Calculated properties

Y3PS2 [Immm] was studied in SevenNet-l3i5 (machine-learned potential), where its atomic volume equals 21.9 Å³/atom.
Within LDA, Mg5CaSb4 [P-3m1, trigonal] is found to have an atomic volume of 25.9 Å³/atom.
Hf4AlN4 [I4/m, tetragonal] was studied in LDA, where its atomic volume equals 11.8 Å³/atom.
Within TM, GaRhLa2 [P4/mmm, tetragonal] is found to have an atomic volume of 24.0 Å³/atom.
BP (boron phosphide) [P63/mmc, hexagonal] was studied in rVV10, where its atomic volume equals 17.7 Å³/atom. Experimentally, BP (F-43m) has a volume of 11.77 Å³/atom (diffraction).
Within AM05, Ca2BeN2 [I4/mmm] is found to have an atomic volume of 14.3 Å³/atom.
Within r2SCAN+D3(BJ), Al5In2As6Sb [R3m, rhombohedral] is found to have an atomic volume of 24.9 Å³/atom.
FeTi4 [I4/m, tetragonal] (pressurized to 12 GPa) was studied in PET-OMat-S (machine-learned potential), where its atomic volume equals 14.2 Å³/atom.